- Li3VF6 in Pna21: r²SCAN+U calculated band gap 1.85 eV
- CsLuP2O7 in P2_1/c, no. 14: DFT (r2SCAN) calculated band gap 5.88 eV
- GdWO4Cl in C2/m, no. 12: hybrid DFT (HSE06) calculated band gap 4.58 eV
- K3Co2Br8 in R-3m: hybrid DFT (HSE06) calculated band gap 0.00 eV
- Cs2KCa2Cl7 in I4/mmm, no. 139: r²SCAN+rVV10 calculated band gap 5.66 eV
- Sc2MgAg3 in P4/mmm, no. 123: DFT (r2SCAN) calculated band gap 0.00 eV
- C11H15N5O3S in P21: hybrid DFT (HSE06) calculated band gap 4.14 eV
- NaLaP2Se6 in P-1, no. 2: r²SCAN+rVV10 calculated band gap 2.24 eV
- Ba2Pd2Si in Fdd2, no. 43: hybrid DFT (HSE06) calculated band gap 0.00 eV
- Rb2BaCdP2 in Pmc2_1, no. 26: hybrid DFT (HSE06) calculated band gap 0.75 eV
- Pr2ZnGeO6 in R-3, no. 148: hybrid DFT (HSE06) (remark: 4f levels left out) calculated band gap 5.32 eV
- Na5Al(PO4)2F2 in P-3, no. 147: hybrid DFT (HSE06) calculated band gap 6.68 eV
- Ba2CaTe3 in Fddd, no. 70: hybrid DFT (HSE06) calculated band gap 2.21 eV
- Ba4Bi3ScO12 in Im-3m, no. 229: hybrid DFT (HSE06) calculated band gap 0.00 eV
- CaLaSe2 in I4_1/amd, no. 141: hybrid DFT (HSE06) calculated band gap 0.00 eV
- Cu3V(PO4)4 in Pm, no. 6: hybrid DFT (HSE06) calculated band gap 0.60 eV
- KMnPO3F3 in P21/c: hybrid DFT (HSE06) calculated band gap 3.33 eV
- BaCo2O4 in Pmmn: hybrid DFT (HSE06) calculated band gap 3.72 eV
- GaPO4 (gallium phosphate) in C222_1, no. 20: hybrid DFT (HSE06) calculated band gap 6.63 eV [expt.: GaPO4 (P3121): band gap 7.1 eV]
- Zn2HfO4 in C2/m, no. 12: hybrid DFT (HSE06) calculated band gap 4.56 eV
- La2FeN3 in Immm, no. 71: hybrid DFT (HSE06) calculated band gap 0.86 eV
- Sr6Ca2MnFe7O24 in Cmm2, no. 35: hybrid DFT (HSE06) calculated band gap 0.00 eV
- C12H12I2N2Zn in C2/c, no. 15: hybrid DFT (HSE06) calculated band gap 3.32 eV
- Ba4NiFe3O12 in R-3m, no. 166: hybrid DFT (HSE06) calculated band gap 0.00 eV